Simulation summary

Within PET-OMAD-S (machine-learned potential), SnCaSrGeSe<sub>4</sub> (P1) is found to have a formation energy of -1.13 eV/atom. Zn<sub>4</sub>SiGe<sub>3</sub>As<sub>8</sub> (C2) was studied in PBEsol, where its formation energy equals -0.10 eV/atom. FeSc<sub>3</sub>N (Pm-3m) was studied in LDA (remark: doubtful: it includes the strain energy of another functional's geometry), where its formation energy equals -0.77 eV/atom. PtAg3 (I4/mmm) was studied in r2SCAN, where its formation energy equals -0.01 eV/atom. Within WC, Y<sub>2</sub>SrSe<sub>4</sub> (P2/m) is found to have a formation energy of -2.05 eV/atom. Within LDA, ScGaN2 (P-3m1) (remark: doubtful: it includes the strain energy of another functional's geometry) is found to have a formation energy of -1.31 eV/atom. Within r2SCAN+rVV10, ReW2S2Se4 (P3m1, trigonal) is found to have a formation energy of -0.53 eV/atom. Within r2SCAN, BiBaSr (I4/mmm) is found to have a formation energy of -0.93 eV/atom. Within PBEsol, BiSbSTe2 (Cm) is found to have a formation energy of 0.03 eV/atom. ScPtAgAl (F-43m) was studied in HSE06, where its formation energy equals -0.84 eV/atom. Eu2SnSeTe2 (Immm) was studied in PBEsol, where its formation energy equals -1.28 eV/atom. In experiments on Zr2La2O7 (Fd-3m), the formation enthalpy is -4102 kJ/mol (powder, 298 K, high-temperature oxide melt drop solution calorimetry). Zr<sub>2</sub>La<sub>2</sub>O<sub>7</sub> (P2<sub>1</sub>) was studied in SevenNet-0 (machine-learned potential), where its formation energy equals -3.46 eV/atom. Within PET-OMat-S (machine-learned potential), AlZn<sub>4</sub>Ca<sub>2</sub>Si<sub>3</sub> (C222) is found to have a formation energy of -0.22 eV/atom. Within SOGGA, GaZnCu<sub>2</sub>Y<sub>4</sub> (R-3m) is found to have a formation energy of -0.33 eV/atom. Within r2SCAN, Pb<sub>3</sub>Sc<sub>2</sub>Ge (Pm) is found to have a formation energy of -0.33 eV/atom. Co2AlGa2 (P-3m1) was studied in HSE06, where its formation energy equals -0.08 eV/atom. TaLaN<sub>2</sub>O (Fmmm) was studied in SCAN (remark: doubtful: it includes the strain energy of another functional's geometry), where its formation energy equals -2.22 eV/atom. Cr8Ru (I4/mmm) was studied in OFR2 (remark: doubtful: it includes the strain energy of another functional's geometry), where its formation energy equals 0.08 eV/atom. Within HSE06, Al<sub>5</sub>NiCu<sub>4</sub> (P4/mmm) is found to have a formation energy of -0.29 eV/atom. Co2PtNi (Pmmm) was studied in LDA, where its formation energy equals -0.01 eV/atom. Within PBEsol, In<sub>3</sub>AlMo<sub>2</sub>Sc (Cmmm) (Cmmm ordering, 25% unlike pairs) is found to have a formation energy of -0.06 eV/atom. Cr7Te8 (C2/m) was studied in MACE-MPA-0 (machine-learned potential), where its formation energy equals -0.14 eV/atom. Within PBEsol, In4P3As (R3m) is found to have a formation energy of -0.20 eV/atom. Al<sub>4</sub>B<sub>2</sub>P<sub>5</sub>Sb (P3m1) was studied in HSE06 (remark: doubtful: it includes the strain energy of another functional's geometry), where its formation energy equals -0.23 eV/atom. Within PET-OMat-S (machine-learned potential), Ga<sub>2</sub>ZnAu<sub>9</sub> (P4/mmm) is found to have a formation energy of -0.10 eV/atom. Ba4PtNi (C2/m) was studied in PET-OMat-S (machine-learned potential), where its formation energy equals -0.28 eV/atom. Y<sub>2</sub>Ge<sub>3</sub>Si<sub>2</sub> (C2/m) was studied in r2SCAN, where its formation energy equals -0.45 eV/atom. Ba1 Fe1 O6 Sc1 Sr1 (F-43m, No. 216) was studied in HSE06 (remark: not the ground state), where its formation energy equals -2.50 eV/atom. Ru<sub>6</sub>NbTi<sub>5</sub> (Immm) was studied in PET-OMAD-S (machine-learned potential), where its formation energy equals -0.66 eV/atom. Within PBEsol, ZnBa<sub>3</sub>As<sub>2</sub>O (P4/mmm) is found to have a formation energy of -1.21 eV/atom. Within WC, HfGeO<sub>4</sub> (Cmmm) is found to have a formation energy of -2.55 eV/atom. Within r2SCAN, Ba2EuSb2 (P-3m1) is found to have a formation energy of -1.19 eV/atom.